First-principles data

r²SCAN+rVV10 predicts that tetragonal Pb2CsI4Cl (I4/mcm, #140) has a computed band gap of 2.96 eV.
DFT-PBE predicts that orthorhombic Cr4Pr3Si6C2 (Cmmm, #65) has a modulus of rigidity (G) of 95.9 GPa and a Young's modulus (Y) of 233 GPa.
DFT-r2SCAN gives tetragonal BeNi6W (P4/mmm, #123) a D_calc of 10.58 g/cm3, a cohesive energy Ec of 5.08 eV per atom and a N(EF) of 0.236 per eV per atom.
DFT-PBE gives orthorhombic FeReMoB2 (Cmmm, #65) a D_calc of 11.57 g/cm3, an energy relative to competing phases of 41 meV/atom, a cohesive energy Ec of 6.66 eV per atom and a N(EF) of 0.67 per eV per atom.
As measured, NH4H2PO2 (Cmme) has a volume of 8.55 Å³/atom (173 K, diffraction). DFT-PBE predicts that orthorhombic NH4H2PO2 (Cmme, #67) has an atomic volume of 9.9 Å³/atom.
DFT-PBE gives LaFe4B4 (P42/n) a computed band gap of 0.00 eV.
DFT-r2SCAN gives tetragonal CdNaCsTe2 (I-4m2, #119) an optical dielectric constant calculated with r2SCAN of 5.37.
DD-r²SCANH with spin-orbit coupling gives orthorhombic lutetium tellurate (P21212, #18) a bandgap difference (lowest direct − fundamental, DD-r2SCANH) of 0.20 eV.
As measured, ZrLaO2N (Pnma) has a band gap of 2.8 eV. DFT-HSE06 predicts that perovskite ZrLaO2N has a computed band gap of 2.84 eV.
DFT-r2SCAN predicts that cubic Ru6Gd2BC (Fm-3m, #225) has a magnetic moment of 1.41 μB per atom.
DFT-HSE06 gives monoclinic Pd2MnNaO6 (C2/m, #12) an atomic volume of 13.3 Å³/atom.
r²SCAN+rVV10 gives monoclinic AlMn3TlO8 (Cm, #8) a magnetic moment of 0.00 μB per atom.